First-principles data

| Formula | Symmetry | System | lab value | Functional | Remark | Result |
|---|---|---|---|---|---|---|
| Na-Bi compound Na3Bi | Fm-3m | - | - | DFT (r2SCAN) | - | V/N 27.5 Å³/atom |
| V2S5 | I4/mmm | - | - | LAK | - | density of electronic states g(E) within roughly 0.2 eV on either side of the Fermi level 0.599 states/eV per atom |
| Mg2ZnO3 | I4/mmm | -0.8% biaxial strain in the (001) plane | - | PBE0@PBE | - | theoretical minimum direct band gap 5.845 eV |
| Ti2Si3C5 | P3m1 | -1% uniaxial strain along [0001] | - | DFT (LDA) | doubtful | electron effective mass 0.89 m₀ |
| alpha′-Ag3In | Pm-3m | +1% biaxial strain in the (110) plane | unstrained Ag3In (Pm-3m): volume = 17.79 Å³/atom (diffraction) | DFT-PBEsol | - | V/N 17.9 Å³/atom |
| alpha-CsSnI3 | Pm-3m | - | - | PET-MAD-S 1.6+D3(BJ) (machine-learned potential) | - | longitudinal acoustic velocity (polycrystalline average) 2.491 km/s; speed of sound (shear waves, polycrystal) 1.384 km/s; Debye temperature (elastic) 127.2 K |
| Pt-Zn-Ga compound Pt4Zn3Ga3 | P2/m | +2.4% biaxial strain in the (001) plane | - | DFT (LDA) | - | density of electronic states g(E) within roughly 0.2 eV on either side of the Fermi level 0.371 states/eV per atom |
| rutile ZnF2 | - | +2.25% shear strain between [001] and [100] | - | DFT-PBE | - | εs 8.6 |
| TiO2 (titanium oxide) | P3221 | - | TiO2 (phase not stated): static permittivity = 90 (ceramic, 293 K) | DFT-PBEsol | - | εs 8.1 |
| CaF2 | Fm-3m | +1% uniaxial strain along [001] | - | r2SCAN+D3(BJ) | - | E_strained − E_unstrained 0.597 meV per atom; uniaxial stress (tension positive) 1.506 GPa |
| ScZnAlO4 (scandium zinc aluminum oxide) | R3m | -3% biaxial strain in the (0001) plane, other dimensions held | - | DFT-PBE | - | theoretical minimum direct band gap 3.469 eV |
| cubic LaAlO3 | Pm-3m | +1% biaxial strain in the (111) plane | - | DFT-PBEsol | - | E_strained − E_unstrained 3.128 meV per atom; average of the two in-plane principal stresses (tension taken as positive) 4.530 GPa |
| AlNbSe2Te2 | P-6m2 | - | - | LDA+SOC | - | density of electronic states g(E) within roughly 0.2 eV on either side of the Fermi level 1.084 states/eV per atom |
| Ge5SnN8 | Pm | -1% biaxial strain in the (100) plane | - | PET-OMat-S (machine-learned potential) | - | E_strained − E_unstrained 2.320 meV per atom; average of the two in-plane principal stresses (tension taken as positive) -2.796 GPa |
| W2SeTe3 | P3m1 | -1.5% uniaxial strain along [1-100] | - | rev-vdW-DF2 | - | ⟨ε⊥⟩ 0.282 % |
| RbAsF6 | R-3 | - | - | DFT-PBE | - | a-axis lattice constant 5.663 Å; volumetric mass density 3.165 g/cc; mean nearest-neighbour distance 1.926 Å; min. F–1NN distance 1.776 Å; first-shell F bond distance (max.) 1.776 Å |
| KNiPS4 | P42/mnm | - | - | HSEsol | - | theoretical minimum direct band gap 2.924 eV |
| InAlN2 | R-3m | - | Al0.5In0.5N (alloy, wurtzite, P63mc): optical gap = 2.56 eV (film, sputtered on sapphire, degenerate n-type 10^20-10^21 cm-3, Burstein-Moss shifted) | RPBE | - | theoretical band gap Eg 1.65 eV |
| MgCu2-type SrAl2 | Fd-3m | - | - | DFT-PBEsol | - | V/N 22.9 Å³/atom |
| Hf2TiRuN4 | Pmmm | - | - | DFT-PBE | - | V/N 10.8 Å³/atom |
| Ga4P3N | Cm | - | - | DFT-PBE | - | a-axis lattice constant 13.82 Å; lattice constant b 3.734 Å; lattice constant c 6.442 Å; volumetric mass density 4.351 g/cc; mean nearest-neighbour distance 2.189 Å; lattice parameter β (conventional cell) 117.7 ° |
| ZrTiO4 (zirconium titanium oxide) | Cmmm | +1.5% shear strain between [100] and [010] | - | rigid-ion Morse (force field) | - | E_strained − E_unstrained 0.539 meV per atom; shear stress 0.991 GPa |
| KLiNb2O6 (potassium lithium niobium oxide) | R3 | - | - | DFT-PBEsol | - | electron effective mass 1.11 m₀ |
| Fe5Ni | Cmmm | -1% uniaxial strain along [100] | - | DFT-PBEsol | - | first-shell Ni bond distance (max.) 2.411 Å; ⟨ε⊥⟩ 0.420 % |
| CsBaClI2 | P4/mmm | - | - | LAK | - | theoretical minimum direct band gap 4.189 eV |
| MnSbPO5 | C2/m | - | - | PBE+U | - | V/N 12.6 Å³/atom |
| K2WBr3I3 | R3m | - | - | RPBE | doubtful: it includes the strain energy of another functional's geometry | formation energy per atom -0.78 eV atom⁻¹ |
| PNbS4 | I-4 | +2% biaxial strain in the (001) plane | - | DFT (r2SCAN) | without LO-TO splitting | maximum zone-center phonon frequency (no LO-TO splitting) 442 cm⁻¹ |
| MnMg2S3 | I-4m2 | - | - | MACE-MPA-0 (machine-learned potential) | - | bulk modulus B0 53 GPa |
| TiZr2NbN4 (titanium zirconium niobium nitride) | Cmmm | - | - | DFT-PBE | - | formation energy per atom -1.74 eV atom⁻¹ |
| SnSi3O8 | Immm | +1.5% biaxial strain in the (010) plane | - | MACE-MPA-0 (machine-learned potential) | - | V/N 9.4 Å³/atom |
| Mo4S4Se3Te | P3m1 | - | - | GFN1-xTB (tight binding) | doubtful: it relaxed to a cell whose proportions differ from the given one's by over 8% | lowest optical phonon frequency at Γ (imaginary shown as negative) 11.45 cm⁻¹ |